DFT (PBEsol) predicts that Ag2PbSe3 (space group Cmc2_1) has an E_form of -0.07 eV per atom.

DFT (r2SCAN) predicts that V2WO8 (space group Cmm2) ((001) biaxial strain, ε = +1%) has a lattice parameter along the a axis of 3.730 Å, a b of 19.46 Å, a density of 4.816 g/cm³, a mean nearest-neighbour distance of 1.752 Å, a first-shell V bond distance (max.) of 2.008 Å and an ε_zz (z normal to the (001) plane) of -1.034 %.

r2SCAN+D3(BJ)-ATM+SOC gives K3Tl3H4F2 (space group C2) (in the Cs3K3H4F2 lattice) a m_e* of 0.62 mₑ.

DFT (PBEsol) gives CoNi7B4 (space group Cmm2) a longitudinal wave speed c_L in a polycrystal of 7.201 km/s, an isotropic aggregate V_S of 3.709 km/s and an elastic-constant Debye temperature T_D of 606.6 K.

rSCAN gives CoNiIn2 (space group P3m1) (in the AgNiIn2 lattice) a magnetization M of 0.62 μ_B/atom.

DFT (PBEsol) gives Lu6MoO12 (space group R-3) (in the Sc6MoO12 lattice) a B_0 of 262 GPa.

PET-MAD-S 1.6 (machine-learned potential) predicts that BaAu (space group Pnma) (uniaxial [010] strain of +1.5%) has an atomic volume of 33.3 Å3/atom. Experiment gives unstrained BaAu (Pnma) a volume of 32.83 Å³/atom (diffraction).

DFT-LDA predicts that Hf5Ir4Pd (space group P4/mmm) has a DOS within ~0.2 eV of E_F of 0.770 states/eV per atom.

vdW-DF-cx gives PbZn7O8 (space group P3m1) a harmonic average of the effective mass of holes over crystal directions of 2.724 mₑ.

DFT-LDA predicts that antimony(V) chloride (space group P2_1/c) has a harmonic average of the effective mass of holes over crystal directions of 2.336 mₑ.

MACE-MPA-0 (machine-learned potential) gives Ti6PdPt (space group Pm-3) an E_form of -0.51 eV per atom.

HISS gives Ti3Pd2PtIn3 (space group P-62m) a DOS within ~0.2 eV of E_F of 0.238 states/eV per atom, a spin polarisation in the vicinity of the Fermi level of -54.88 % and a maximum local spin moment of 1.041 μ_B.

HSE06+D3 predicts that C4H4O2 (space group P-1) (under an applied pressure of 4 GPa) has a computed smallest direct gap of 5.162 eV.

DFT-LDA gives HgCoC4N4Se4 (space group I-4) ((001) plane strained biaxially by +1.6%, remaining dimensions unchanged) a magnetization M of 0.21 μ_B/atom.

DFT-LDA gives BaAg2InSe4 (space group I-42m) an E_form of -0.71 eV per atom.

DFT-LDA gives ordered BaZn0.5Mg0.5 (space group Imm2) an atomic volume of 31.3 Å3/atom.

DFT-LDA gives CaZrN2 (space group R-3m) (in the SrZrN2 lattice) a computed smallest direct gap of 1.012 eV.

PET-MAD-S 1.6 (machine-learned potential) gives ordered Ga0.5Al0.5P (space group P3m1) ((0001) biaxial strain, ε = -1%) a strain energy per atom of 2.461 meV per atom and a mean in-plane normal stress in the tension-positive convention of -1.963 GPa.

DFT (r2SCAN) predicts that sodium monouranate (space group Pbam) has a first-shell U bond distance (max.) of 1.918 Å.

DFT (PBEsol) gives Co6Pt2FeNi (space group Amm2) an E_form of 0.03 eV per atom.

DFT (PBEsol) predicts that ordered GeSe0.25Te0.75 (space group Cm) ((001) biaxial strain, ε = -1.2%) (remark: doubtful: the gap is so narrow that the bands may be inverted) has a m_e* of 0.14 mₑ.

optB88-vdW predicts that Ag3POSe3 (space group Cm) has an atomic volume of 23.2 Å3/atom.

DFT (r2SCAN) gives ScTlSe2O8 (space group P-3m1) (on the lattice of ScTlS2O8) a computed smallest direct gap of 4.290 eV.

rev-vdW-DF2 gives AuGa2Sb3As6 (space group P3m1) an E_form of 0.08 eV per atom.